Simulation summary

| compound | symmetry | case | functional | remark | result | expt. |
|---|---|---|---|---|---|---|
| B2SO6 | Ibam | - | HSE06 | - | theoretical minimum direct band gap 8.81 eV | - |
| ordered SiSe0.5S1.5 | C2 | - | r²SCAN | - | cell volume per atom 25.4 Å3/atom | - |
| TlV3S6 | Cm | (20-1) slab | r²SCAN | - | surface energy 0.29 J/m^2 | - |
| RhPdCu2ZnAl3 | P4mm | - | r²SCAN | - | mass per unit volume 7.60 g/cm3; formation energy with respect to competing phases 36 meV atom⁻¹; cohesive energy Ec 4.30 eV/atom; DOS at EF 0.32 per eV per atom | - |
| CsSc3Ru2Sn | I4/mmm | - | GGA-PBEsol | - | compression modulus 32 GPa | - |
| YHI2 | P63/mmc | - | r2SCAN+rVV10 | - | mass per unit volume 5.37 g/cm3; formation energy with respect to competing phases -65 meV atom⁻¹; cohesive energy Ec 3.79 eV/atom | - |
| K3Co5O10 | C2221 | (130) surface | r2SCAN+U+rVV10 | perhaps lowered by a distortion | surface energy 1.44 J/m^2 | - |
| Na4PtO5 | I4/m | - | r²SCAN | - | compression modulus 56 GPa | - |
| VMoN3 | Cmcm | - | r²SCAN | - | cell volume per atom 9.8 Å3/atom | - |
| LuCuMo2O8 | I-4 | - | r²SCAN | - | cell volume per atom 11.7 Å3/atom | - |
| ordered Mg0.5Zn0.5O | I-42d | - | HSE06 | - | theoretical minimum direct band gap 3.76 eV | Mg0.5Zn0.5O (alloy, P63mc): band gap 4.5 eV (film) |
| InSbO2F4 | P2/c | (100) slab | HSE06, as a correction to r2SCAN+rVV10 | - | ionisation potential at the HSE06 level 9.79 eV; electron affinity χ of the lowest-energy surface calculated with HSE06 6.65 eV | - |